Crystal & Space group & System & Functional & Remark & Result & expt. \\
\hline
C2H7N3O2 & P-1 & at 4 GPa & rev-vdW-DF2 & - & m$_e$* 3.01 m_e & - \\
Ruddlesden–Popper K$_2$SrTa$_2$O$_7$ & - & uniaxial strain ∥ [110]: -3% & HSE06 & - & avg. transverse strain ε$_T$ 0.906 % & - \\
CoCu$_3$In$_2$ & Cm, monoclinic & - & LDA & - & density of states within about 0.4 eV of the Fermi energy 0.637 states/eV per atom; spin polarisation of the electronic states near the Fermi level -37.07 %; maximum atom-resolved spin moment 0.962 μ_B & - \\
MnFe$_2$PdCo$_2$ & P4mm, tetragonal & - & PBEsol & doubtful: it relaxed to a cell whose proportions differ from the given one's by over 8% & elastic tensor component C$_{13}$ 175.5 GPa; elastic tensor component C$_{33}$ 254.0 GPa; elastic tensor component C$_{44}$ 122.0 GPa; maximum atom-resolved spin moment 3.382 μ_B; VRH Poisson's ratio 0.310; aggregate compressional wave velocity V$_P$ 5.834 km/s & - \\
AlTaNi$_2$ & P4/mmm, tetragonal & - & SevenNet-l3i5 (machine-learned potential) & - & wavenumber of the lowest-lying optical phonon at the Brillouin zone centre (negative if imaginary) 110.3 1/cm & - \\
C$_8$O$_4$Se$_2$ & Pca2$_1$, orthorhombic & - & rVV10 & - & bulk modulus B 16 GPa & - \\
SrTaH$_7$ & P2$_1$/m, monoclinic & - & LDA & doubtful: it includes the strain energy of another functional's geometry & heat of formation -0.40 eV/atom & - \\
CdZn$_3$S$_3$Se & Amm2, orthorhombic & - & PET-MAD-S 1.6 (machine-learned potential) & without LO-TO splitting & top zone-centre optical mode 313 1/cm & - \\
orthorhombic barium disilicide & Pnma, orthorhombic & +1.5% biaxial strain parallel to (010), zero out-of-plane strain & r2SCAN & - & m$_e$* 0.42 m_e & - \\
VW$_2$ & P2$_1$/m, monoclinic & - & SCAN & doubtful: it includes the strain energy of another functional's geometry & heat of formation -0.06 eV/atom & - \\
HfTiAg & P4/nmm, tetragonal & - & LAK & doubtful: it includes the strain energy of another functional's geometry & heat of formation 0.12 eV/atom & - \\
KNa$_2$Pb$_2$Cl$_8$ & P$\bar{1}$, triclinic & - & r2SCAN & - & calculated band gap E$_g$ 0.00 eV & - \\
Ti2ZnN & P63/mmc & - & MS0 & - & heat of formation -1.08 eV/atom & - \\
Ca$_4$MgTe$_5$ & R$\bar{3}$m, rhombohedral & - & SOGGA & doubtful: it includes the strain energy of another functional's geometry & heat of formation -1.42 eV/atom & - \\
Ag$_2$SbAlTe$_4$ & C2, monoclinic & - & HSE06 & - & mean atomic volume 34.1 A^3/atom & - \\
Bi$_2$LaAlO$_6$ & P4/mmm, tetragonal & - & HSE06 & doubtful & calculated band gap E$_g$ 0.47 eV & - \\
Ca$_5$Ga$_2$P$_4$ & Cmce, orthorhombic & - & PET-OMat-S (machine-learned potential) & - & wavenumber of the lowest-lying optical phonon at the Brillouin zone centre (negative if imaginary) -25.46 1/cm & - \\
Sr2Pd4As3Bi & P-4m2 & - & PET-MAD-S 1.6 (machine-learned potential) & - & heat of formation -0.77 eV/atom & - \\
Cu2Te & P4/nmm & - & HSE06+D3(BJ) & - & heat of formation -0.11 eV/atom & Cu2Te (phase not stated): formation enthalpy -10 kcal/mol, or -0.145 eV/atom (298 K) \\
C$_{14}$H$_8$Se$_2$ & P2$_1$/c, monoclinic & under biaxial strain of +2% in the (100) plane & r²SCAN+rVV10 & - & m$_e$* 2.23 m_e & - \\
Re$_3$S$_3$SeTe$_2$ & Cm, monoclinic & - & rev-vdW-DF2 & - & heat of formation -0.19 eV/atom & - \\
IrGa & Pnma & - & r2SCAN & - & heat of formation -0.35 eV/atom & IrGa (Pm-3m): formation enthalpy -86.6 kJ/mol (give or take 0.019, by direct synthesis calorimetry) \\
bismuth chromite & R3c, rhombohedral & - & PBEsol+DMFT & not the ground state & largest lasting magnetic moment of any d shell in the paramagnetic regime 2.902 μ_B; maximum equal-time d-shell moment 3.041 μ_B & - \\
BaCoGa$_6$ & P4/mmm, tetragonal & - & PBEsol & - & mean atomic volume 18.9 A^3/atom & - \\
Ta$_4$V$_6$GaSi & P$\bar{3}$m1, trigonal & - & PET-OMat-S (machine-learned potential) & - & bulk modulus B 183 GPa & - \\
RuPt$_2$AgCu$_4$ & R$\bar{3}$m, rhombohedral & - & GAM & - & magnetic moment per atom 0.29 Bohr magnetons per atom & - \\
Sc$_4$IrAu$_2$Zn & R$\bar{3}$m, rhombohedral & - & PET-OMAD-S (machine-learned potential) & without LO-TO splitting & top zone-centre optical mode 247 1/cm & - \\
Y$_4$Co$_4$Ga & C2/m, monoclinic & - & PBEsol & - & Debye temperature Θ$_D$ from the average sound velocity 270.8 K & - \\
NbSn$_2$Te$_6$ & C2/m, monoclinic & - & HSE06+D3(BJ) & doubtful: it includes the strain energy of another functional's geometry & heat of formation -0.20 eV/atom & - \\
MnCr$_2$B$_4$ & Immm, orthorhombic & - & PBEsol & - & magnetic moment per atom 0.18 Bohr magnetons per atom & - \\
SrMg$_5$P$_4$ & P$\bar{3}$m1, trigonal & - & MACE-MPA-0 (machine-learned potential) & - & wavenumber of the lowest-lying optical phonon at the Brillouin zone centre (negative if imaginary) 74.57 1/cm & - \\
anti-K2NiF4-type Ca$_4$Bi$_2$O & - & uniaxial strain ∥ [100]: +1.5% & HSE06 & - & mean atomic volume 26.8 A^3/atom & - \\